Calculated properties

Lu2Si2O7 (space group P43212); HSE06; calculated band gap: 7.04 eV; vs expt.: Lu2Si2O7 (C2/m): optical gap = 7.15 eV (10 K, exciton peak in synchrotron VUV luminescence excitation)
IrSrO3 (space group P63mc); rSCAN; calculated band gap: 0.00 eV; vs expt.: IrSrO3 (Pnma): band gap = 0 eV (a metal, no gap)
Rb3K2CuAs2 (space group R-3m); HSE06; calculated band gap: 1.28 eV
AuLaSrSTe2(010) slab (space group Cmcm), 7.2 Å thin film; r2SCAN; calculated band gap: 1.31 eV
Al6AsSb5 (space group C2), (100) surface, 12.9 Å film; mBEEF; calculated band gap: 1.10 eV
Sr2NF, film, in (001) orientation,, thickness ≈ 13 Å; r2SCAN; calculated band gap: 1.17 eV
Rh2Ir (space group I41/amd); HSE06; calculated band gap: 0.00 eV
ScHfAs (space group P4/nmm); HSE06; calculated band gap: 0.00 eV
In5Bi (space group R32), (10-10) surface, 9.9 Å film; HSE12s; calculated band gap: 0.00 eV
MoNbF6 (space group P4/mmm); PBEsol; calculated band gap: 0.00 eV
PtNiTe10 (space group C2/m); r2SCAN+rVV10; calculated band gap: 0.00 eV
GaSnBi (space group I4mm), (100) surface, 12.0 Å film; HSE06; calculated band gap: 0.00 eV
RhTa(101) slab (space group P4/mmm), 13.7 Å thin film; HSE06; calculated band gap: 0.00 eV; vs expt.: bulk RhTa (phase not stated): band gap = 0 eV (a metal, no gap)
L10 VIr (space group P4/mmm), (101) surface, 13.1 Å film; r2SCAN+D3(BJ)-ATM; calculated band gap: 0.00 eV
TaMgGe(100) slab (space group P4/nmm), 11.9 Å thin film; HSE12s; calculated band gap: 0.00 eV
Al3RhRu2(10-10) slab (space group P-3m1), 10.9 Å thin film; HSE06; calculated band gap: 0.00 eV
ZnSc2N(001) slab (space group Cmcm), 13.3 Å thin film; r2SCAN; calculated band gap: 0.00 eV
In2RhIr(110) slab (space group Fm-3m), 4.5 Å thin film; HSE06; calculated band gap: 0.00 eV
InB4P3Sb2 (space group Cm); vdW-DF3-opt2; calculated band gap: 0.00 eV
Rh4Co (space group I4/m); HSE06; calculated band gap: 0.00 eV
Zr4P3O (space group Cmmm); GAM; calculated band gap: 0.00 eV
PdCr2Te6 (space group P-31m); HSE06; calculated band gap: 0.00 eV
MgCe2Cu2 (space group P4/mbm); HSE06; calculated band gap: 0.00 eV
Cs2TaCl4I2 (space group I4/mmm); HSE06 (remark: doubtful: a missing or small moment may come from starting with too little spin, or none); calculated band gap: 0.00 eV
ZnRh3Cr2 (space group P4/mmm); HSE06; calculated band gap: 0.00 eV
K2S2O5(010) slab (space group P21/m), 6.1 Å thin film; HSE06; calculated band gap: 4.70 eV
Mn3VTe8 (space group R-3m); HISS; calculated band gap: 0.00 eV
FeRhCaP2 (space group F222); optB86b-vdW; calculated band gap: 0.00 eV
Pb2SrCs2Se4(010) slab (space group C2/m), 8.6 Å thin film; HSE03; calculated band gap: 2.33 eV
NbLiSe3 (space group R-3); M06-SX; calculated band gap: 1.50 eV
YLaGeSe(11-20) slab (space group R3m), 8.4 Å thin film; HSE12s (remark: doubtful: the gap is so narrow that the bands may be crossed or inverted); calculated band gap: 0.06 eV
Se4TeO (space group C2); HSE06; calculated band gap: 1.20 eV